SevenNet-l3i5 (machine-learned potential) gives Zr2FeAs2 in P63/mmc (remark: doubtful: it relaxed to a cell whose proportions differ from the given one's by over 8%) an atomic volume of 17.9 Å³ per atom.

GGA-PBEsol gives Sc₃TiSn₂N₂ in P3m1, #156 (+1.6% biaxial strain in the (0001) plane) an atomic volume of 16.2 Å³ per atom.

MACE-MPA-0 (machine-learned potential) gives PtNi₂CuAl₄ in P4mm, #99 an atomic volume of 12.9 Å³ per atom.

r²SCAN predicts that HfZrCuNiSn₄ in Pmm2, #25 has an atomic volume of 19.6 Å³ per atom.

GGA-PBEsol gives Nb₃Mo₃SiGe in R3, #146 an atomic volume of 15.4 Å³ per atom.

MACE-MPA-0 (machine-learned potential) predicts that Sc₂TaN₃O in Immm, #71 has an atomic volume of 12.8 Å³ per atom.

revPBE0 gives CaB6 in Pm-3m an atomic volume of 10.2 Å³ per atom. When CaB6 (Pm-3m) is measured, the volume is 10.21 Å³/atom (diffraction).

PET-MAD-S 1.6+D3(BJ) (machine-learned potential) predicts that InGa₅P₂Sb₄ in P3m1, #156 (+1.5% biaxial strain in the (0001) plane) has an atomic volume of 27.0 Å³ per atom.

r²SCAN predicts that Mg₅Zr₄ in I4/mmm, #139 has an atomic volume of 22.8 Å³ per atom.

r²SCAN gives MgZrIrCo in P-43m, #215 an atomic volume of 16.0 Å³ per atom.

HSE predicts that KNbO3 in Pm-3m (+2% uniaxial strain along [001]) has an atomic volume of 12.8 Å³ per atom. Experiment gives unstrained KNbO3 (P4mm) a volume of 12.98 Å³/atom (diffraction).

HSE gives Hf₆Co₄Cu₅Au in Amm2, #38 an atomic volume of 15.7 Å³ per atom.

LDA gives Na2CdBr4 in Cmmm an atomic volume of 26.8 Å³ per atom.

r²SCAN+rVV10 gives silicon tetrahydride in I-43m, #217 (-2.4% biaxial strain in the (111) plane) an atomic volume of 12.2 Å³ per atom.

mBEEF gives RbSeO₄ in P-1, #2 an atomic volume of 19.1 Å³ per atom.

GGA-PBEsol predicts that D022 NbNi₃ (-0.75% biaxial strain in the (001) plane) has an atomic volume of 11.8 Å³ per atom. When unstrained NbNi3 (I4/mmm) is measured, the volume is 12.14 Å³/atom (diffraction).

SevenNet-l3i5 (machine-learned potential) gives ScPd₆Sb in P4/mmm, #123 an atomic volume of 16.5 Å³ per atom.

GGA-PBEsol predicts that USiS in P4/nmm, #129 (+2.4% biaxial strain in the (001) plane) has an atomic volume of 18.7 Å³ per atom. Measurements on unstrained USiS (P4/nmm) find a volume of 19.59 Å³/atom (diffraction).

PET-OMAD-S (machine-learned potential) predicts that Al₅N₃PSb in R3m, #160 has an atomic volume of 14.7 Å³ per atom.

MACE-MPA-0 (machine-learned potential) gives Ni₆IrCo in P4/mmm, #123 an atomic volume of 11.5 Å³ per atom.

r²SCAN gives VNbO₄ in C2/c, #15 an atomic volume of 10.1 Å³ per atom.

PET-OMAD-S (machine-learned potential) gives Ag2SnSe3 in Cmc21 an atomic volume of 26.9 Å³ per atom.

r²SCAN+rVV10 gives Mn₃NbFe₂ in P4/mmm, #123 an atomic volume of 13.7 Å³ per atom.

r²SCAN+D3(BJ) gives ordered ZrTaTe₀.₂₅Se₀.₇₅ in I4mm, #107 an atomic volume of 20.8 Å³ per atom.

GGA-PBEsol gives CoCuO₄ in I4₁md, #109 (at 12 GPa) an atomic volume of 8.5 Å³ per atom.

PET-OMat-S (machine-learned potential) predicts that Ba₂ScTaO₆ in P4/mmm, #123 has an atomic volume of 14.4 Å³ per atom.

r²SCAN+D3(BJ)-ATM gives C16H4Cl4N4 in P-1 (+0.5% biaxial strain in the (010) plane) an atomic volume of 12.7 Å³ per atom. In the lab, unstrained C16H4Cl4N4 (P-1) shows a volume of 12.89 Å³/atom (296 K, diffraction).

HSEsol gives HfNi₂Ru₄Zn in Amm2, #38 (-1.5% biaxial strain in the (001) plane) an atomic volume of 13.1 Å³ per atom.

HSE06+D3 gives C₄H₈CuN₂O₄ in P2₁/c, #14 (at 6 GPa) an atomic volume of 7.0 Å³ per atom. In experiments on C4H8CuN2O4 (P21/c) at ambient pressure, the volume is 8.43 Å³/atom (298 K, diffraction).

r²SCAN gives CaLaCd in I4mm an atomic volume of 33.3 Å³ per atom.

GGA-PBEsol gives Sc₆PtS₂ in P-62m, #189 an atomic volume of 18.4 Å³ per atom.

GGA-PBEsol gives SnPb₅Se₅Te in P2/m, #10 (at 3 GPa) an atomic volume of 27.4 Å³ per atom.